Simulation summary

| formula | space group | lab value | method | remark | result |
|---|---|---|---|---|---|
| BaTeO₃ | P2₁/m | smallest direct gap = 3.8 eV (powder, diffuse reflectance), optical gap = 3.8 eV (from a Tauc plot for direct transitions, at an unstated temperature, by diffuse reflectance, on a powder) | HSE06+D3 | - | calculated direct gap E_g^dir 3.80 eV; calculated energy gap including spin-orbit interaction 3.78 eV; ρ_calc 5.80 g/cm^3; formation energy ΔE_cp relative to the most competing phases -20 meV/atom |
| Ho₃CuSnS₇ | P6₃ | - | HSE06 | 4f levels left out | calculated direct gap E_g^dir 2.56 eV |
| Zr₇O₁₁N₂ | P1 | - | HSE06 | - | calculated direct gap E_g^dir 4.59 eV; calculated energy gap including spin-orbit interaction 4.55 eV |
| CaSb₂Se₂F₄ | I4/mmm | - | HSE06 | - | calculated direct gap E_g^dir 1.99 eV |